Computed values

HfTiH4 [P4/mmm], 1 + 1 superlattice by DFT-PBEsol → density 8.238 g/cm³, mean distance to the nearest neighbour 1.943 Å, lattice constant a 3.312 Å, lattice constant c 4.232 Å, mean distance from Ti to its 8 nearest neighbours 1.931 Å, mean distance from Hf to its 8 nearest neighbours 2.001 Å
MnCrRhCo [P4/nmm], 1 + 1 superlattice by RPBE → net moment 1.76 μB per atom
CoO₂, nanosheet, two layers, parallel, O over O by r2SCAN+rVV10 → net moment 0.33 μB per atom
rhombohedral Mo₂TeSSe₂ [R3m], 1 + 1 superlattice by LDA (VWN) (remark: doubtful) → mean electron mass 0.69 electron masses
SnSTe, sheet by r2SCAN+D3(BJ) (remark: doubtful) → work function 5.68 eV
tetragonal Zn₄S₂TeSe [I4̄2m] by DFT-PBE → hole mass (harmonic mean over directions) 0.257 m_e
rhombohedral Zr₃Nb₃Hg₂ [R3̄], 2 + 2 superlattice by DFT-PBEsol → density of states within about 0.4 eV of the Fermi level 0.995 states/eV per atom
WMoS2Te2 [P3m1] by hybrid DFT (HSE06) → calculated band gap 0.87 eV
BN, nanosheet, two layers, turned 180°, N over a hollow by DFT (LDA) → ionization potential 6.16 eV
Pt by DFT-PBE → density of states within about 0.4 eV of the Fermi level 1.554 states/eV per atom, Drude plasma energy (mean over directions) 8.479 eV, resistivity times mean free path, ρλ (mean over directions) 3.597 10⁻¹⁶ Ω m² [observed: plasma energy 5.15 eV (Drude fit by eye to infrared optical constants)]
GaSe, nanosheet, two layers, turned 180°, Se over Se by hybrid DFT (HSE06) → ionization potential 6.07 eV
trigonal MgCdZn₂O₄ [P3m1], 1 + 1 superlattice by DFT-PBE → calculated band gap 0.43 eV
monoclinic PdNiSe₄ [P2/m] by DFT-PBEsol → mean distance from Se to its 3 nearest neighbours 2.450 Å
body-centered cubic V by SCAN → density of states within about 0.4 eV of the Fermi level 1.550 states/eV per atom, Drude plasma energy (mean over directions) 8.404 eV, resistivity times mean free path, ρλ (mean over directions) 3.413 10⁻¹⁶ Ω m² [observed: plasma energy 5.29 eV (from infrared Drude fit, optical)]
orthorhombic BaSrTi₂O₆ [Pmma], 2 + 2 superlattice by revPBE (remark: doubtful) → hole mass (harmonic mean over directions) 1.161 m_e
trigonal Pb₄MnFeSe₄Te₂ [P3m1], 1 + 1 superlattice by hybrid DFT (HSE06) → largest spin moment on one atom 4.468 μB
tetragonal RbLiSe [P4/nmm] by PET-OMat-S (machine-learned potential) → energy of formation -1.19 eV per atom
Bi₂Se₂Te, nanosheet, two layers, parallel, Se over Te by PBE0@PBE → calculated band gap 1.70 eV
tulameenite (FePt₂Cu) by DFT-PBE (remark: not the ground state) → net moment 1.01 μB per atom
hexagonal V₂GaP [P6₃/mmc] by SCAN → density of states within about 0.4 eV of the Fermi level 0.546 states/eV per atom
trigonal CdHgSe₂ [P3m1] by DFT-PBEsol → energy of formation -0.37 eV per atom
tetragonal Al₂LaSbO₆ [P4/mmm], 1 + 1 superlattice by DFT-PBEsol → volume 10.5 Å³ per atom
trigonal RuRhCo₂ [P3m1] by DFT-PBEsol → lattice constant a 2.614 Å, lattice constant c 8.139 Å, density 11.10 g/cm³, mean distance to the nearest neighbour 2.474 Å, mean distance from Co to its 12 nearest neighbours 2.544 Å
orthorhombic GaAlAsP [Pmm2], 3 + 3 superlattice by DFT-PBEsol → volume 21.5 Å³ per atom